Computed values

formula & space group & case & method & remark & result & lab value \\
\hline
Ga6PAs5 & R3 & P_As^× defect (site 1 of 3), 24-atom cell, from the pure elements & r²SCAN+SOC & doubtful: it includes the strain energy of another functional's geometry & formation energy -0.08 eV & - \\
Pd5AuAl6 & P2/m & Va_Al^× defect (next to 6 Al, 2 Au and 6 Pd), 24-atom cell & MS-PBEl & - & density of states within about 0.4 eV of the Fermi level 0.322 states/eV per atom & - \\
ScRuPtSn & I-4m2 & Pt_Sn^× defect, 32-atom cell & TPSS & - & density of states within about 0.4 eV of the Fermi level 0.397 states/eV per atom & - \\
MgLa2N2(100) slab & I4/mmm & 9.3 Å film & HSE & - & computed band gap 0.00 eV & - \\
HfTi2SiO8 & P2/m & Va_O^× defect (next to 2 Hf and 1 Ti), 48-atom cell, from the pure elements & GGA-PBEsol & doubtful & formation energy 5.92 eV & - \\
Na2HgSe2 & I4/mmm & Cd_Na defect, 1 in 10 & HSE & - & computed widest gap near the Fermi level 1.179 eV; computed gap between filled and empty levels 0.000 eV & - \\
Cd2MgZnSTe3 & Cm & - & PET-OMat-S (machine-learned potential) & - & highest zone-centre vibration of the computed cell 269.9 cm⁻¹; energy of mixing from Cd2Zn2STe3 and Cd2Mg2STe3 in the P3m1 structure 2.240 meV/atom & - \\
MgCd2HgTe4(11-20) slab & R3m & 4.6 Å film & r²SCAN & - & electron affinity 3.31 eV & - \\
HgGa2Te2Se2 & P1 & - & GGA-PBEsol & - & shear modulus (Hill average) 18.20 GPa; Young's modulus (Hill average) 46.12 GPa; Poisson's ratio (Hill average) 0.267; longitudinal speed of sound in a polycrystal 3.019 km/s; transverse speed of sound in a polycrystal 1.703 km/s; elastic Debye temperature 184.7 K & - \\
FeRh4 & I4/mmm & - & PBEsol+DMFT & not the ground state & largest lasting moment of a d shell in the paramagnet 2.349 μB; largest instantaneous moment of a d shell 2.716 μB & - \\
rock-salt SnTe & - & Zr_Sn defect, 1 in 16 & HSE & doubtful: the moment doesn't fit the electron count, so bands are partly filled on this k-mesh & computed widest gap near the Fermi level 0.429 eV; computed gap between filled and empty levels 0.000 eV; net spin moment of the cell 1 μB; largest spin moment on one atom 0.665 μB & undoped SnTe (rock salt, Fm-3m): band gap 0.18 eV \\
Au2Zn3 & P-3m1 & Pd_Au defect, 1 in 18 & r²SCAN+rVV10 & - & density of states within about 0.4 eV of the Fermi level 0.326 states/eV per atom & - \\
TaNbN(010) slab & P21/m & 6.2 Å film & PET-OMAD-S (machine-learned potential) & - & surface energy 2.77 J/m² & - \\
Ru4Ir3RhCo2 & C2 & - & GGA-PBEsol & - & density of states within about 0.4 eV of the Fermi level 1.086 states/eV per atom; spin polarisation near the Fermi level -2.17 %; largest spin moment on one atom 0.866 μB; energy of mixing from Ru2Rh2Co and Ru2Ir2Co in the Immm structure -2.93 meV/atom & - \\
In4N3P & Pm & Va_N^× defect (site 1 of 3), 32-atom cell & r²SCAN & - & computed widest gap near the Fermi level 0.249 eV; computed gap between filled and empty levels 0.000 eV & - \\
YNi4As2 & P42/mnm & - & LDA & doubtful: it includes the strain energy of another functional's geometry & formation energy -0.69 eV per atom & - \\